First-principles data

According to r2SCAN, Hf3In3Ti2 (Immm, orthorhombic) has a density of states within about 0.2 eV of the Fermi level of 0.738 states/eV per atom.

According to LDA, SnAu (Pm-3m) has a density of states within about 0.2 eV of the Fermi level of 0.419 states/eV per atom, a mean Fermi velocity of 12.41 10⁵ m/s, a shear modulus (Hill average) of 12.53 GPa, a Young's modulus (Hill average) of 36.24 GPa, a Poisson's ratio (Hill average) of 0.446 and a longitudinal speed of sound in a polycrystal of 3.186 km/s. Measurements on SnAu (hexagonal, P63/mmc) find a Poisson's ratio of 0.3 (resonance). Measurements on SnAu (δ, P63/mmc) find a Young's modulus of 71 GPa (polycrystal, resonance).